DFT results

With HSE06, as a correction to r2SCAN, we obtain for Sc2MoO6(110) surface (P42/mnm, No. 136) a HSE06 depth of the valence band maximum below the vacuum level of 7.97 eV and an EA (HSE06) of 4.89 eV.

Calculations on Ta2Mo3Si(11-20) surface (P63/mmc, No. 194) with r2SCAN+rVV10 yield a work function φ of 3.79 eV.

Calculations on In7Ga24TiN32 (P-43m) with r2SCANh yield a magnetic moment of 0.00 μ_B/atom.

In the lab, VO (cubic, Fm-3m) shows a formation enthalpy of -432 kJ/mol, or -2.24 eV/atom. Calculations on rock salt VO (Fm-3m, No. 225) (spin-unpolarized) with r2SCAN yield an E_f of -1.63 eV per atom.

With r2SCAN+D4, we obtain for TiTe5 (Cmcm) a mean atomic volume of 32.3 Å³/atom.

Calculations on the (323) surface of Mg8Hg3ZnSe12 (P1) with r2SCAN yield a surface energy γ of 0.44 J/m2.

With the study of a defect (r2SCAN+rVV10, against HSE06's band edges), we obtain for Cl_i in BiSb3Te6 (R-3m, No. 166) a formation energy of the defect with the Fermi level at mid-gap, under growth conditions that favour it of 1.71 eV and an energy to form the interstitial from its elemental reservoir at a mid-gap Fermi level of 0.27 eV.

With the study of adsorption in HSE06+D4 (starting from r2SCAN's structures), we obtain for Pt3Ga(101) surface (P4/mbm, No. 127) an E_ads of CO (HSE06+D4) of -2.16 eV.

Calculations on Bi24TiSb7Te48 (Cm, No. 8) with r2SCANh yield a r2SCANh band gap of 1.02 eV.

Calculations on MgZn3Se4 (P-43m, No. 215) with G0W0@r2SCAN (with r2SCAN's spin-orbit coupling added) yield a computed lowest direct energy gap at the G0W0 level including spin–orbit interaction of 2.94 eV and a computed ΔE_g (direct minus fundamental, SOC-corrected G0W0) of 0.00 eV.

Calculations on the (10-12) surface of YCo3B2 (P6/mmm) (no spin) with RPBE yield a surface energy γ of 2.19 J/m2.

Calculations on B_i in Mg6In2N (P4/mmm, No. 123) with r2SCAN yield an E_bind (single B interstitial) of -1.83 eV, an excess volume of the cell with one added B atom over the pristine cell of 11.5 Å^3 and a ΔM_tot of the cell on adding one B atom of 0.00 Bohr magnetons.

With r2SCAN, we obtain for Zr3BiN(111) surface (Pm-3m, No. 221) (remark: perhaps lowered by a distortion) a surface energy γ of 1.09 J/m2.

With HSE06, we obtain for HgBeSe2 (Pna21, No. 33) a computed band gap of 1.96 eV.

Calculations on Na2NbI6 (R-3, No. 148) with r2SCAN+rVV10 yield a mean atomic volume of 36.5 Å³/atom.

Experimentally, Cs2NaGdCl6 (Fm-3m) has a formation enthalpy of -2380 kJ/mol, or -2.467 eV/atom (ideal cryolite (elpasolite), cubic, single crystal, 298 K, solution calorimetry with thermochemical cycle). Calculations on Cs2NaGdCl6 (Fm-3m, No. 225) with r2SCAN yield an E_f of -2.46 eV per atom.

With r2SCAN, we obtain for Zr5Bi (P-62m, No. 189) a modulus of rigidity (G) of 26 GPa and an elastic modulus of 72 GPa.

Calculations on HfTiRe(013) surface (Imma, No. 74) with r2SCAN yield a work function φ of 3.88 eV.

With PBEsol, we obtain for the (310) surface of BaRuGa3 (Pm-3m) a work function φ of 3.64 eV.

With r2SCAN, we obtain for Y2Co3Ru3B4 (P2/m, No. 10) a mass density of 8.08 g/cm³, an energy relative to competing phases of 36 meV/atom, a crystal binding energy relative to isolated atoms of 5.96 eV per atom and a DOS(E_F) of 0.45 per eV per atom.

With r2SCAN, we obtain for TiRh4 (I4/m, No. 87) a mean atomic volume of 14.0 Å³/atom.

With r2SCAN+rVV10, we obtain for ilmenite-type NaBiO3 an elongation of the equilibrium crystal habit of 1, a flatness of the equilibrium crystal shape of 2.17, a dominant facet family's share of the equilibrium crystal shape (ECS) area of 32 %, a surface energy weighted by Wulff facet area fractions of 0.75 J/m2, an E_form (5 nm NP) of -1.232 eV per atom and a sphericity of the Wulff shape of 0.86.

With r2SCAN+rVV10, we obtain for Zn4Se3S (R3m, No. 160) a mass density of 5.08 g/cm³, an energy relative to competing phases of 9 meV/atom and a crystal binding energy relative to isolated atoms of 3.08 eV per atom.

Calculations on CaLaAlO4 (P212121, No. 19) with r2SCAN yield an E_f of -3.43 eV per atom.

With r2SCAN, against HSE06's band edges, we obtain for Ag on Mg's site in Bi2Mg4O9 (P-3c1) a donor transition level below the conduction band minimum of 0.82 eV, an acceptor level above the VBM of 2.72 eV and a depth ΔE of the deepest defect level from the closer of E_c and E_v of 0.96 eV.

Calculations on Rb3SnBr6(10-14) surface (R-3, No. 148) with r2SCAN yield a surface energy γ of 0.12 J/m2.

Calculations on Rb18La5TiSb12O36 (C2/m) with HSE06 yield a mean atomic volume of 21.2 Å³/atom.

With HSE06, we obtain for Ba5CdTa36O96 (C2, No. 5) a computed band gap of 3.82 eV.

Calculations on Sr3Al3N5 (P-1, No. 2) with r2SCAN+U ΔSCF, scaled to measurement yield an estimated energy of the first Ce³⁺ 4f–5d absorption band of 2.23 eV.

Calculations on Nb4SiC2(001) surface (Cmcm, No. 63) with r2SCAN yield a surface energy γ of 2.47 J/m2.

With the study of adsorption in HSE06+D4 (starting from r2SCAN's structures), we obtain for MgZrO3(0001) surface (R-3, No. 148) (slab: large) a ΔE_F* (HSE06+D4) of 1.94 eV.

Experiment gives TiO2 (C2/m) a band gap of 3.0 eV (TiO2 (B), n-type). Calculations on TiO2(B) (C2/m, No. 12) with HSE06 yield a computed band gap of 4.40 eV.